DFT results

Compound	Symmetry	Case	Theory	Remark	Result	measured
La3Si6N11	P4bm	site: La1	an estimate of Ce³⁺'s light (r2SCAN+U ΔSCF and a learned potential's force constants)	-	estimated Stokes shift of the Ce³⁺ emission 0.39 eV; estimated bandwidth of each component of the Ce³⁺ emission doublet at 300 K 265 meV	-
Sr4Zr3Ti3O16	C2	-	hybrid DFT (HSE06)	-	calculated lowest direct bandgap 4.15 eV; calculated E_gap with SO coupling 3.71 eV	-
MgCr3Se4	I4/mmm	-	DFT (r2SCAN)	-	modulus of elasticity in shear 45 GPa; modulus of elasticity in tension 112 GPa	-
La5YSc4Al5SiO23N	C2	-	hybrid DFT (HSE06)	-	calculated lowest direct bandgap 3.98 eV; calculated E_gap with SO coupling 3.97 eV	-
CaCeNb2O8	C2	-	DFT (r2SCAN)	-	heat of formation -3.3 eV/atom	-
Ho4PtAl	F-43m	-	DFT (r2SCAN)	4f moments left out	magnetic moment 0.0 μ_B/atom	-
Ta4VW2Sn2	I4/mmm	-	DFT (r2SCAN)	-	magnetic moment 0.0 μ_B/atom	-
CuAl31Sn16Te16	P2	-	HSEsol	-	calculated E_gap with SO coupling 0.60 eV; mass per unit volume 4.28 g/cm^3; E_hull (compound itself excluded from the hull) 94 meV/atom	-
AlAsO4	P3121	-	r2SCAN+rVV10	-	magnetic moment 0.0 μ_B/atom	-
BaCo2Ge2	I4/mmm	-	DFT (r2SCAN)	-	B_0 58 GPa	-
Pd5ZnAl5	P3m1	(11-20) facet	DFT (r2SCAN)	-	specific surface energy 1.4 J/m2	-
Ta4Co6Rh5Ir	I-4m2	-	DFT (r2SCAN)	-	calculated bandgap 0.0 eV	-
half-Heusler DyPdSb	-	-	r2SCANh	4f levels left out	calculated lowest direct bandgap 1.46 eV; calculated E_gap with SO coupling 0.53 eV	-
Hf2O3Te	P21/c	-	r2SCAN+rVV10	-	calculated bandgap 1.3 eV	-
AlB2-type CrB2	P6/mmm	-	DFT (r2SCAN)	-	maximum magnetic moment on an individual atom 1.91 μB; saturation magnetisation μ_0M_s 0.00 T; magnitude of the spin polarisation of the Fermi-level density of states 0.00 %; energy advantage of parallel spin alignment over the best alternative arrangement -28 meV per magnetic atom	ordered moment 0.5 μB (hexagonal C32 (AlB2-type), single crystal, for Cr, neutron scattering)
Bi3Se2S2	R-3m	no spin	r2SCAN+rVV10	-	atomic volume 28 Å³/atom	-